Task: estimate the r2SCAN+U result for TiGa₂CoO₆ in R3.
Answer: largest spin moment within a sphere 2.57 μB

Q: What does DFT (r2SCAN) give for Ti₂La₃N₆ in I4/mmm?
A: The permittivity at 633 nm (ε1) is 11 and the permittivity at 633 nm (ε2) is 5.3.

Q: What does r2SCAN+SOC give for RbBeP in Pnma?
A: The valence spin splitting is 0.00 meV, the valence spin splitting coefficient α is 0.00 eV Å, the conduction spin splitting is 0.00 meV and the conduction spin splitting coefficient α is 0.00 eV Å.

Q: What does r2SCAN+U give for V₅Ca₃O₁₂ in C2/c?
A: The bulk modulus is 134 GPa.

Task: estimate the DFT (r2SCAN) result for SnY₂N in P6₃/mmc.
Answer: reflectance (450 nm) 54 %, reflectance (550 nm) 51 %, reflectance (633 nm) 53 % and reflectance (650 nm) 54 %

Task: estimate the hybrid DFT (HSE06) result for ε-Ag2V4O11 in C2/m.
Answer: calculated band gap 1.89 eV
When Ag2V4O11 (C2/m) is measured, the band gap is 2.0 eV (nanostructure, diffuse reflectance).

Q: What does r2SCAN+rVV10 give for Sr2OBr2 in Ibam?
A: The field gradient Vzz (Sr) is 9.83 ×10²¹ V/m², the field gradient's asymmetry (Sr) is 0.60, the quadrupole coupling size (Sr) is 72.5 MHz, the highest NQR line (Sr) is 11.7 MHz, the field gradient Vzz (O) is -1.52 ×10²¹ V/m² and the field gradient's asymmetry (O) is 0.74.

Q: What does DFT (r2SCAN) give for MgCoGa5 in P4/mmm?
A: The quadrupole coupling size (Co) is 3.32 MHz and the highest NQR line (Co) is 0.712 MHz.

Task: estimate the DFT (r2SCAN) result for Al₄Ga₂Ag₃ in P1̄.
Answer: resistivity times mean free path along worst axis 11.1 ×10⁻¹⁶ Ω m²

Task: estimate the DFT (r2SCAN) result for PtNi₂LaB in Imma.
Answer: states at the Fermi level per eV per atom of its element (La 5d) 0.52, states at the Fermi level per eV per atom of its element (La 4f) 0.058, states at the Fermi level per eV per atom of its element (Ni 3d) 0.42, states at the Fermi level per eV per atom of its element (Pt 5d) 0.33 and states at the Fermi level per eV per atom of its element (B 2p) 0.43

Q: What does DFT (r2SCAN) give for Nb₂Ca₄O₉ in P2₁/c?
A: The mean electron mass is 1.60 electron masses.

Q: What does DFT (r2SCAN) give for Mg₂K₂Si₂O₇ in P3̄1m?
A: The hole mass (in the ab plane) is 4.3 m_e and the hole mass (along c) is 2.6 m_e.

Q: What does r2SCAN shifted to the HSE06 gap give for CrNa₄O₅ in I4?
A: The calculated onset above band gap is 0.05 eV, the onset of direct absorption at 10 per μm is 3.37 eV, the direct absorption at 589 nm is 0.00 per μm and the efficiency of an ideal solar cell 0.5 μm thick by direct absorption is 6.5 %.

Task: estimate the r2SCAN+U result for PuLiRbBr₅ in C2/c.
Answer: sizes of spin moments (with spin-orbit coupling, Pu) 4.66 μB and net spin moment (with spin-orbit coupling) 4.86 μB per formula unit

Task: estimate the r2SCAN+rVV10 result for ScPS4 in P21/c.
Answer: energy of formation -1.09 eV per atom

Q: What does DFT (r2SCAN) give for Sn₂TiBa₃O₉ in P3̄m1?
A: The bulk over shear modulus is 1.56, the longitudinal sound speed is 6.70 km/s, the transverse sound speed is 3.94 km/s, the mean sound speed is 4.37 km/s, the Debye temperature is 544 K and the minimum lattice thermal conductivity is 1.4 W/(m K).

Task: estimate the r2SCAN+rVV10 result for C₂₆H₃₆Br₂N₄O₆ in P1̄.
Answer: energy of formation -0.28 eV per atom

Q: What does DFT (r2SCAN) give for Au₄Ag in C2/m?
A: The states at the Fermi level per eV per atom of its element (Ag 4d) is 0.045 and the states at the Fermi level per eV per atom of its element (Au 5d) is 0.077.

Q: What does r2SCAN+rVV10 give for C12H10N2PtS2 in C2/c?
A: The calculated least direct gap with spin-orbit coupling is 1.04 eV.

Task: estimate the r2SCAN shifted to the HSE06 gap result for MnCa₂N₃ in C2/c.
Answer: calculated onset above band gap 0.03 eV, onset of direct absorption at 10 per μm 2.18 eV, direct absorption at 589 nm 6.7 per μm and efficiency of an ideal solar cell 0.5 μm thick by direct absorption 25.2 %

Q: What does DFT (r2SCAN) give for IrPtBa₂O₆ in C2/m?
A: The mean Bader basin volume (Ba) is 22.0 Å³, the mean Bader basin volume (Pt) is 18.6 Å³, the mean Bader basin volume (Ir) is 11.2 Å³ and the mean Bader basin volume (O) is 12.4 Å³.

Task: estimate the r2SCAN+rVV10 result for PuAgI₄ in P2/m.
Answer: electron density of states mass 20 m_e, effective density of conduction states at 300 K 2.3e+21 per cm³, distance to the next conduction band of its spin 0.15 eV, hole mass 1.2 m_e, hole mass within layers 0.93 m_e and hole density of states mass 1.4 m_e

Q: What does r2SCAN+SOC give for LaBrClF in R3m?
A: The valence split off energy is 0.46 eV, the valence spin splitting is 15 meV and the valence spin splitting coefficient α is 0.17 eV Å.

Q: What does DFT (r2SCAN) give for AuLi₂NaO₂ in Pnnm?
A: The distance to the next valence band is 0.03 eV.